Q: What does BLYP give for the CaCu4P2(001) surface (P4_2/mnm) (3.7-Å-thick slab)?
A: The ionization potential is 3.56 eV.

Task: estimate the optB88-vdW result for Sr-site Na in O7PSr2V (Cm) (1 of 6 replaced).
Answer: net spin moment of the cell 1 μB and largest spin moment on one atom 0.177 μB

Task: estimate the HSE result for N-site Cl (site 3 of 3) in C3N6Y2 (C2/m) (8.33% Cl substitution).
Answer: calculated widest gap near the Fermi level 4.404 eV and calculated gap between filled and empty levels 4.404 eV

Task: estimate the r²SCAN result for the AsFe5(010) surface (Cmmm) (5.9-Å-thick slab) (remark: doubtful).
Answer: surface energy 2.69 J/m2

Task: estimate the DD-r²SCANH result for Al-site Ti in chalcopyrite AgAlSe2 (1 of 10 replaced) (remark: doubtful).
Answer: calculated widest gap near the Fermi level 2.371 eV
Experiment gives undoped AgAlSe2 (chalcopyrite, I-42d) a band gap of 2.55 eV.

Task: estimate the r²SCAN+D3(BJ)-ATM result for ordered Cd0.25Zn0.75O (R-3m).
Answer: formation energy -1.46 eV/atom

Q: What does r²SCAN+rVV10 give for Pb substituting for Tl (next to 3 S) in Tl3SCl (C2/m) (1 in 18)?
A: The lattice constant a is 12.17 Å, the lattice constant b is 3.988 Å, the lattice constant c is 12.36 Å, the mean distance from the doped site to its 3 nearest neighbours is 2.722 Å and the change in volume per atom is -0.470 %.

Q: What does GGA-PBEsol give for Al3CuSi2Y3 (P-62m)?
A: The bulk modulus is 95 GPa.

Task: estimate the r²SCAN+rVV10 result for TiV2MoO6 (R3) (remark: doubtful).
Answer: calculated widest gap near the Fermi level 0.555 eV and calculated gap between filled and empty levels 0.096 eV

Q: What does SG4 give for a neutral Ge-on-Pt antisite in a sheet of Ge2PtS2Te2 (35-atom cell, from the pure elements) (remark: doubtful: it includes the strain energy of another functional's geometry)?
A: The formation energy is 1.79 eV.

Task: estimate the vdW-DF-C09 result for the AgPd2Zn6(10-10) surface (P-62m) (12.8-Å-thick slab) (remark: doubtful: it includes the strain energy of another functional's geometry).
Answer: surface energy 1.82 J/m2

Task: estimate the LDA result for the HgSb2(110) surface (I4_1/amd) (4.1-Å-thick slab).
Answer: ionization potential 4.40 eV

Q: What does GGA-PBEsol give for GaNbO4 (Pnc2)?
A: The volume is 10.6 Å³/atom.
Experiment gives GaNbO4 (C2) a volume of 12.59 Å³/atom (diffraction).

Q: What does HSE give for the Ta5W(110) surface (P4/mmm) (4.6-Å-thick slab) (remark: doubtful: it includes the strain energy of another functional's geometry)?
A: The surface energy is 2.80 J/m2.

Q: What does GGA-PBEsol give for AlCo5NbTi (P4/mmm)?
A: The density of states within about 0.4 eV of the Fermi level is 0.618 states/eV per atom, the spin polarisation near the Fermi level is -19.72 % and the largest spin moment on one atom is 0.488 μB.

Task: estimate the PBEsol+DMFT result for a slab model of the (110) surface of Cu2MnRb2Te4 (thickness ≈ 8 Å, indices referred to the ordered cell).
Answer: largest lasting moment of a d shell in the paramagnet 3.887 μB and largest instantaneous moment of a d shell 4.044 μB

Task: estimate the r²SCAN result for neutral B at an interstitial site in HfPV2 (Cmcm) (24-atom supercell, referenced to the pure elements).
Answer: formation energy -0.21 eV

Task: estimate the r²SCAN+D3(BJ) result for ordered W0.25Mo0.75SeTe (Cm).
Answer: formation energy -0.46 eV/atom

Q: What does r²SCAN give for the NiScTi(001) surface (Pnma) (3.7-Å-thick slab)?
A: The surface energy is 1.72 J/m2.

Q: What does r²SCAN give for AtCs4O5 (I4) (remark: doubtful: the average over energy may be far from the value at the Fermi level itself, and can even change the other way)?
A: The density of states within about 0.4 eV of the Fermi level is 0.274 states/eV per atom.

Q: What does optB88-vdW give for Pd-site Ag (next to 8 Au and 4 Pd) in Au4BiPd3 (I4/mmm) (1 of 15 replaced)?
A: The density of states within about 0.4 eV of the Fermi level is 0.437 states/eV per atom.

Task: estimate the HSE result for Al-site Ga (site 2 of 4) in Al6AsN5 (R3) (1 of 12 replaced).
Answer: calculated widest gap near the Fermi level 3.090 eV and calculated gap between filled and empty levels 3.090 eV

Q: What does HSE give for SrAgBi (P63mc)?
A: The calculated smallest direct gap is 0.302 eV.

Q: What does GGA-PBEsol give for FePt2 (I4_1/amd)?
A: The magnetic moment is 1.20 μB/atom.

Q: What does r²SCAN give for In-site Zn (site 1 of 3) in Au4BiIn7 (P-43m) (1 of 14 replaced)?
A: The lattice constant a is 6.612 Å, the mean distance from the doped site to its 4 nearest neighbours is 2.836 Å and the change in volume per atom is -1.624 %.

Q: What does LDA give for As-site Bi (6-fold site) in As2SeZn4 (Cmcm) (1 of 8 replaced) (remark: doubtful: it includes the strain energy of another functional's geometry)?
A: The substitution energy is 0.99 eV.

Q: What does GGA-PBEsol give for the RhV7(100) surface (I4/mmm) (8.4-Å-thick slab)?
A: The surface energy is 2.89 J/m2.

Q: What does r²SCAN give for a neutral C-on-Ga antisite defect in CFe2Ga2Y (P4/mmm) (24-site supercell)?
A: The mean outward shift of the defect site's first shell of neighbours is -0.111 Å and the largest shift of a host atom is 0.132 Å.

Q: What does BEEF-vdW give for FeV11 (Immm)?
A: The density of states within about 0.4 eV of the Fermi level is 1.388 states/eV per atom.

Task: estimate the HSE12s result for the IrNb8(110) surface (I4/mmm) (20.5-Å-thick slab).
Answer: density of states within about 0.2 eV of the Fermi level 0.751 states/eV per atom

Task: estimate the r²SCAN result for the (110) surface of HgPb2Br4 (C2/m) (8.4 Å film).
Answer: mean distance to the nearest neighbour 2.891 Å, distance between the film's outermost nuclei 6.902 Å and shortest distance between two atoms 2.784 Å

Task: estimate the PBEsol+SOC result for FeMn2O6Ta (R3).
Answer: largest spin moment on one atom 4.346 μB and largest orbital moment on one atom, in size 0.032 μB